DFT results

When orthorhombic SiSn [Pmma, orthorhombic] is calculated with GFN1-xTB (tight binding), the lowest zone-centre optic mode frequency (negative when imaginary) is 20.12 cm^-1.

When hexagonal SrTiO3 [P6_3/mmc, hexagonal] is calculated with PET-OMat-S (machine-learned potential), the lowest zone-centre optic mode frequency (negative when imaginary) is -99.57 cm^-1.

We ran MACE-MPA-0 (machine-learned potential) on Li2CdNb2O7 [I4/mmm] and found that its lowest zone-centre optic mode frequency (negative when imaginary) is -117.0 cm^-1.

We ran optB88-vdW on hexagonal WMoSe4 [P-6m2, hexagonal] and found that its lowest zone-centre optic mode frequency (negative when imaginary) is 31.70 cm^-1.

When RbKH2 [P4/mmm] is calculated with PET-OMAD-S (machine-learned potential), the lowest zone-centre optic mode frequency (negative when imaginary) is 61.37 cm^-1.

When hexagonal NiPd [P6_3/mmc, hexagonal] is calculated with EAM (force field), the lowest zone-centre optic mode frequency (negative when imaginary) is 56.52 cm^-1.

When hexagonal LiBaBi [P-6m2, hexagonal] is calculated with DFT (PBE), the lowest zone-centre optic mode frequency (negative when imaginary) is 61.93 cm^-1.

We ran DFT (PBEsol) on Mg3Sb2P4 [P-43m] (+2.4% biaxial strain in the (001) plane) and found that its lowest zone-centre optic mode frequency (negative when imaginary) is 78.45 cm^-1.

When CeTi2Sn2Sb [P4mm] is calculated with MACE-MPA-0 (machine-learned potential), the lowest zone-centre optic mode frequency (negative when imaginary) is 34.16 cm^-1.

When tetragonal CdHgSe2 [P-4m2, tetragonal] is calculated with DFT (r2SCAN), the lowest zone-centre optic mode frequency (negative when imaginary) is 20.57 cm^-1.

We ran MACE-MPA-0 (machine-learned potential) on tetragonal LiLaIn6 [P4/mmm, tetragonal] and found that its lowest zone-centre optic mode frequency (negative when imaginary) is 48.71 cm^-1.

When trigonal Hg2SSe [P3m1, trigonal] (uniaxial [0001] strain of +2%, laterally clamped) is calculated with PET-OMat-S (machine-learned potential), the lowest zone-centre optic mode frequency (negative when imaginary) is 25.17 cm^-1.

We ran PET-OMAD-S (machine-learned potential) on GeSi2 [I-4m2] (+2% uniaxial strain along [001]) and found that its lowest zone-centre optic mode frequency (negative when imaginary) is 95.10 cm^-1.

When tetragonal Sn2SSe [P4/mmm, tetragonal] (uniaxially strained by -1.6% along [100]) is calculated with WC, the lowest zone-centre optic mode frequency (negative when imaginary) is -52.87 cm^-1.

When beta-Ge3N4 [P63/m] (-1.6% uniaxial strain along [0001]) is calculated with DFT (PBE), the lowest zone-centre optic mode frequency (negative when imaginary) is 105.6 cm^-1 and the ⟨ε_∞⟩ is 5.202.

We ran DFT (PBEsol) on rhombohedral LiYTe2 [R-3m, rhombohedral] and found that its lowest zone-centre optic mode frequency (negative when imaginary) is 93.41 cm^-1.

When orthorhombic WMo [Cmmm, orthorhombic] (biaxially strained by +2.4% in the (100) plane, cell otherwise fixed) is calculated with DFT (PBEsol), the lowest zone-centre optic mode frequency (negative when imaginary) is 132.6 cm^-1.

Experimentally, HfO2 (monoclinic, P21/c) has a refractive index of 2.01 (film, at 550 nm, spectroscopic ellipsometry). Experimentally, HfO2 (phase not stated) at ambient pressure has an electronic permittivity of 4 (from refractive index squared). We ran DFT (PBEsol) on monoclinic HfO2 [P2_1/c, monoclinic] (at p = 6 GPa) and found that its lowest zone-centre optic mode frequency (negative when imaginary) is 137.0 cm^-1, its ⟨ε_∞⟩ is 4.945 and its isotropically averaged refractive index n(λ → ∞) is 2.224.

When rhombohedral Al2AsSb [R3m, rhombohedral] (+1.5% isotropic strain within the (0001) plane) is calculated with PET-OMat-S (machine-learned potential), the lowest zone-centre optic mode frequency (negative when imaginary) is 59.46 cm^-1.

We ran PET-OMat-S (machine-learned potential) on Ge6SnSe7 [I4/mmm] and found that its lowest zone-centre optic mode frequency (negative when imaginary) is -102.7 cm^-1.

When rhombohedral HgZnSeTe [R3m, rhombohedral] is calculated with DFT (PBE), the lowest zone-centre optic mode frequency (negative when imaginary) is 22.79 cm^-1.

We ran DFT (r2SCAN) on orthorhombic AgCuS [Cmcm, orthorhombic] and found that its lowest zone-centre optic mode frequency (negative when imaginary) is 27.71 cm^-1.

When alpha-GeTe (uniaxially strained by -1.2% along [0001]) is calculated with PET-MAD-S 1.6 (machine-learned potential), the lowest zone-centre optic mode frequency (negative when imaginary) is 106.8 cm^-1.

We ran DFT (LDA) on SnSiGe2 [P3m1] (+3% biaxial strain in the (0001) plane) and found that its lowest zone-centre optic mode frequency (negative when imaginary) is 47.71 cm^-1.

When trigonal GaAlP2 [P3m1, trigonal] (uniaxially strained by -1.5% along [11-20]) is calculated with DFT (PBE), the lowest zone-centre optic mode frequency (negative when imaginary) is 68.92 cm^-1, the ⟨ε_∞⟩ is 9.234 and the isotropically averaged refractive index n(λ → ∞) is 3.039.

We ran DFT (LDA) on tetragonal BSbO4 [I4_1/amd, tetragonal] and found that its lowest zone-centre optic mode frequency (negative when imaginary) is 71.11 cm^-1.

We ran SevenNet-0 (machine-learned potential) on hexagonal TiCoSi [P-62m, hexagonal] (biaxially strained by +1% in the (0001) plane, cell otherwise fixed) and found that its lowest zone-centre optic mode frequency (negative when imaginary) is 100.6 cm^-1.

We ran SevenNet-l3i5 (machine-learned potential) on rhombohedral LiSbTi2S6 [R3, rhombohedral] and found that its lowest zone-centre optic mode frequency (negative when imaginary) is 59.21 cm^-1.

We ran MACE-MPA-0 (machine-learned potential) on hexagonal TiMoN2 [P-6m2, hexagonal] and found that its lowest zone-centre optic mode frequency (negative when imaginary) is 73.52 cm^-1.

When hexagonal WMoS2Se2 [P-6m2, hexagonal] (uniaxially strained by +2% along [1-100]) is calculated with PBE+D3(BJ), the lowest zone-centre optic mode frequency (negative when imaginary) is 28.43 cm^-1.

When tetragonal ScInN2 [P4/mmm, tetragonal] is calculated with DFT (PBEsol), the lowest zone-centre optic mode frequency (negative when imaginary) is 150.6 cm^-1.

We ran PET-OMAD-S (machine-learned potential) on tetragonal LiAu2As2 [I4/mmm, tetragonal] and found that its lowest zone-centre optic mode frequency (negative when imaginary) is -57.79 cm^-1.